Calculated properties

## antiperovskite Mg₃NBi
WC results
calculated E_gap: 0.67 eV

## ScLiCs₂Cl₆ [Fm-3m, No. 225], at 1 GPa
r2SCAN meta-GGA results
lowest zone-centre optic mode frequency (negative when imaginary): 60.35 cm^-1
average high-frequency dielectric constant: 3.043
static refractive index n(0) averaged over directions: 1.745
birefringence Δn (n_e − n_o): 0.000

## Sn₃O₄ [P2₁/c, No. 14], +2% strain along [001], no Poisson relaxation
rVV10 results
calculated E_gap: 2.06 eV
experimental value: Sn3O4 (P21/c): band gap = 2.61 eV (nanostructure, diffuse reflectance)

## B₆P [R-3m, No. 166], at 15 GPa
GGA-PBEsol results
lowest zone-centre optic mode frequency (negative when imaginary): 323.2 cm^-1
average κ_L at room temperature: 251.0 W/(m·K)
basal-plane (⊥ c) lattice thermal conductivity at room temperature: 267.2 W/(m·K)
phonon thermal conductivity along the c-axis at room temperature: 218.6 W/(m·K)
average lattice thermal conductivity of the isotopically pure crystal at room temperature: 285.6 W/(m·K)
experimental value: B6P (rhombohedral, R-3m) at ambient pressure: thermal conductivity = 0.38 W/(cm K); B6P (boron carbide type, R-3m) at ambient pressure: thermal conductivity = 38 W/(m K) (polycrystal, 300 K)

## SnPt₃ [P6₃/mmc, No. 194]
GGA-PBEsol results
calculated E_gap: 0.00 eV

## Sn₄NiPd [P4/mmm, No. 123]
GGA-PBEsol results
resistivity–mean free path product in the basal plane: 11.89 10⁻¹⁶ Ω m²
product of resistivity and electron mean free path along the c direction: 12.21 10⁻¹⁶ Ω m²
ν_H: 0.374
polycrystalline longitudinal sound velocity: 3.893 km s⁻¹
polycrystalline shear wave velocity: 1.746 km s⁻¹
θ_D from the mean sound velocity: 212.1 K

## Nb₄Ta₃ [I4/mmm, No. 139], (110)-plane biaxial strain: +1.5%
optB86b-vdW results
DOS within ~0.2 eV of E_F: 1.526 states/eV per atom

## Ga₆Ir₂CeLa [Amm2, No. 38], (001)-plane biaxial strain: +1%
SOGGA results
mean atomic volume: 18.9 Å³/atom

## Y2PtCu [P4/mmm]
GGA-PBEsol results
compression modulus: 101 GPa

## NaInO2 [P63/mmc]
HSE06 hybrid DFT results
calculated smallest valence-to-conduction band gap at the same k-point: 3.501 eV
experimental value: NaInO2 (rhombohedral delafossite, R-3m): band gap = 3.9 eV (powder, diffuse reflectance spectroscopy)

## AuPd₂NbMg₂ [I4/mmm, No. 139]
PET-OMat-S (machine-learned potential) results
compression modulus: 112 GPa

## W₂Ti [P-3m1, No. 164]
r2SCAN meta-GGA results
DOS within ~0.2 eV of E_F: 0.999 states/eV per atom
mean carrier speed at the Fermi energy: 3.705 10⁵ m/s
Drude plasma energy ħω_p averaged over directions: 5.833 eV
intraband plasma energy for polarisation parallel to the basal plane: 5.906 eV
unscreened plasma frequency along c: 5.686 eV
(ρλ)_avg over directions: 7.084 10⁻¹⁶ Ω m²